Computed values

Calculations on SnGa2Sr3Ge (Imm2) with MS-PBEl yield a density of states within about 0.2 eV of the Fermi energy of 0.289 states/eV per atom.
Calculations on VTiB4 (P6/mmm) with OFR2 yield a density of states within about 0.2 eV of the Fermi energy of 0.321 states/eV per atom.
With DFT (LDA), we obtain for PdTa6Sb (Pm-3) a density of states within about 0.2 eV of the Fermi energy of 1.460 states/eV per atom.
Calculations on AlFe (Imma) (under biaxial strain of +2% in the (001) plane) with WC yield a density of states within about 0.2 eV of the Fermi energy of 0.757 states/eV per atom, a mean Fermi speed of 3.068 10⁵ m/s, a degree of spin polarisation around E_F of -47.68 % and a maximum spin magnetic moment on a single atom of 2.010 μB. Measurements on unstrained AlFe (Pm-3m) find an ordered moment of 0 μB (for Fe).
Calculations on BiGaS2 (P2/c) with OFR2 yield a density of states within about 0.2 eV of the Fermi energy of 0.116 states/eV per atom.
With hybrid DFT (HSE06), we obtain for orthorhombic SnTi3 a density of states within about 0.2 eV of the Fermi energy of 0.608 states/eV per atom.
With rSCAN, we obtain for Ti2MoRu (Fm-3m) a density of states within about 0.2 eV of the Fermi energy of 0.926 states/eV per atom and a mean Fermi speed of 4.847 10⁵ m/s.
Calculations on gray tin (Sn) (+0.8% axial strain in the [001] direction) with hybrid DFT (HSE06) yield a density of states within about 0.2 eV of the Fermi energy of 0.009 states/eV per atom.